DFT results

Measurements on CuBr (F-43m) find a = 5.691 Å (zincblende). MS2 predicts that zinc-blende CuBr has a length of lattice vector a of 5.642 Å. DFT (PBEsol) gives hexagonal MnHoO3 [No. 185] a ΔEf of -2.73 eV atom⁻¹. r2SCAN0 predicts that tetragonal InTlSe2 has a ΔEf of -0.75 eV atom⁻¹. Measurements on PtS (P42/mmc) find an optical gap of 0.8 eV (300 K, direct). B3LYP gives tetragonal PtS (on the r2SCAN structure) a computed band gap of 2.03 eV. In experiments on CoSc2 (I4/mcm), the formation enthalpy is -80.09 kJ/mol (powder, direct synthesis calorimetry). rVV10 gives tetragonal CoSc2 [No. 140] a ΔEf of -0.27 eV atom⁻¹. DFT (PBE) predicts that monoclinic VNaSi2O6 [No. 15] has a computed minimum direct band gap of 0.27 eV. revPBE predicts that hexagonal AlSc2 [No. 194] has a spin contribution to the Sc magnetic moment of 0.00 μ_B. Experimentally, NaBr (Fm-3m) has a formation enthalpy of -361 kJ/mol (compiled standard enthalpy). r2SCAN+D4 gives rock-salt NaBr [No. 225] a ΔEf of -1.80 eV atom⁻¹. In the lab, CdLi2GeS4 (Pmn21) shows a band gap of 3.15 eV. DD-RSH-CAM with spin-orbit coupling predicts that wurtz-stannite CdLi2GeS4 (on the r2SCAN structure) has a computed band gap of 4.31 eV. In experiments on MnBiO3 (C2/c), a = 9.569, b = 5.602, c = 9.879 Å (single crystal, 4.8 K, single-crystal X-ray diffraction, on the paper's own axes). DFT (PBEsol) predicts that monoclinic MnBiO3 [No. 15] has a length of lattice vector a of 9.486 Å, a b-axis lattice constant of 5.501 Å, a c lattice constant of 9.628 Å and a β of 108.75 deg. revPBE predicts that L21 MnRu2Ge has a ΔEf of -0.26 eV atom⁻¹. DFT-LDA predicts that Sm-211 (CuSm2BaO5) (remark: of the electrons alone, at long wavelengths) has a refractive index (RI) of 3.01 and a birefringence magnitude of 1.09. In experiments on ReB2 (P63/mmc), the shear modulus is 276 GPa (polycrystal, 300 K, resonant ultrasound spectroscopy), the Young's modulus is 642 GPa (polycrystal, 300 K, resonant ultrasound spectroscopy), the Poisson's ratio is 0.21 (hexagonal ReB2 type, 295 K, resonant ultrasound spectroscopy), the C11 is 674 GPa (hexagonal ReB2 type, 295 K, resonant ultrasound spectroscopy), the C12 is 192 GPa (hexagonal ReB2 type, 295 K, resonant ultrasound spectroscopy) and the C13 is 185 GPa (295 K, resonant ultrasound spectroscopy). hybrid DFT (HSE06) predicts that hexagonal ReB2 [P63/mmc] has an orientation-averaged shear modulus G of 303 GPa, an E_iso of 713 GPa, an aggregate Poisson's ratio of 0.178, a C11 of 700 GPa, a C12 of 174 GPa and a C13 of 128 GPa. In the lab, Dy (P63/mmc) shows a bulk modulus of 38.4 GPa. BEEF-vdW predicts that hcp Dy has a bulk modulus of 42 GPa. Measurements on YF3 (Pnma) find a formation enthalpy of -4.451 eV/atom (orthorhombic). DFT (PBEsol) predicts that orthorhombic YF3 [Pnma] has a ΔEf of -4.16 eV atom⁻¹. an optimally tuned hybrid with spin-orbit coupling predicts that monoclinic P2Se5 [No. 14] (on the r2SCAN+rVV10 structure) has a computed minimum direct band gap of 2.40 eV. revPBE predicts that Ga4SnS7 [Pc] has a ΔEf of -0.62 eV atom⁻¹. In the lab, B4C (R-3m) shows a bulk modulus of 255 GPa. rev-vdW-DF2 gives monoclinic B4C [No. 8] a bulk modulus of 239 GPa. When Na2O (Fm-3m) is measured, a = 5.55 Å (fluorite, X-ray diffraction). revTPSS gives antifluorite Na2O a length of lattice vector a of 5.560 Å. In the lab, DyAs (Fm-3m) shows a formation enthalpy of -78.1 kcal/mol (NaCl structure). DFT (PBE) gives cubic DyAs [No. 225] a ΔEf of -1.54 eV atom⁻¹. When CsH (Fm-3m) is measured, a = 6.39 Å (rock salt). DFT (PBE) gives NaCl-type CsH a length of lattice vector a of 6.434 Å. hybrid DFT (HSE06) predicts that monoclinic TiS3 [No. 11] (remark: the highest polar mode's) has a TO phonon wavenumber at the Brillouin zone centre of 587 cm-1. When SnS (Pnma) is measured, the formation enthalpy is -100 kJ/mol, or -0.518 eV/atom (298 K). r2SCAN, corrected for spin-orbit coupling gives alpha-SnS a ΔEf of -0.48 eV atom⁻¹. Experiment gives KBiSe2 (R-3m) a = 4.264, c = 23.029 Å (298 K, synchrotron powder diffraction). MS2 gives KBiSe2 [R-3m] a length of lattice vector a of 4.256 Å and a c lattice constant of 23.050 Å. Measurements on ZrLi2O3 (C2/c) find a = 5.427, b = 9.031, c = 5.423 Å (powder X-ray diffraction, on the paper's own axes). SCAN gives monoclinic ZrLi2O3 [No. 15] a length of lattice vector a of 5.363 Å, a b-axis lattice constant of 9.024 Å, a c lattice constant of 5.393 Å and a β of 112.01 deg. AM05 predicts that C15 LaPt2 [Fd-3m] has a ΔEf of -1.06 eV atom⁻¹. r2SCAN+D3 gives Li2GeO3 [Cmc21] a bulk modulus of 80 GPa. When TiYO3 (Pnma) is measured, the bulk modulus is 163 GPa (orthorhombic perovskite (GdFeO3 type), 295 K, synchrotron powder XRD in diamond-anvil cell). r2SCAN0 predicts that GdFeO3-type TiYO3 has a bulk modulus of 200 GPa. optB86b-vdW predicts that hexagonal W5B21 [No. 176] has a bulk modulus of 285 GPa. optB88-vdW predicts that orthorhombic FeSe2 has a C33 of 228 GPa, a C44 of 69.4 GPa and a C66 of 109 GPa. Experimentally, Gd2O3 (Ia-3) has a volume of 15.70 Å³/atom (diffraction). BEEF-vdW predicts that cubic Gd2O3 [No. 206] has a volume of 16.3 Å³ per atom. HSEsol predicts that A15 SnV3 has a computed minimum direct band gap of 0.41 eV.